DFT results

We ran HSE06@PBE on the (010) surface of Si3Ge in Imm2 (12.9 Å film, hydrogen-capped) and found that its ionization potential is 4.80 eV.
When a neutral O interstitial in MgZn2O3 in Cm (36-atom cell, from the pure elements) is calculated with PBEsol+D3 (remark: doubtful: it includes the strain energy of another functional's geometry), the defect formation energy is 1.02 eV.
We ran PBEsol on zinc-blende InBi and found that its volume is 37.6 Å³ per atom. Measurements on InBi (P4/nmm) find a volume of 29.88 Å³/atom (diffraction).
We ran PBEsol+D3(BJ) on ordered Sn$_{0.5}$Si$_{0.25}$Ge$_{0.25}$O$_{2}$ in Immm, No. 71 (remark: doubtful: it includes the strain energy of another functional's geometry) and found that its energy of formation is -2.01 eV per atom.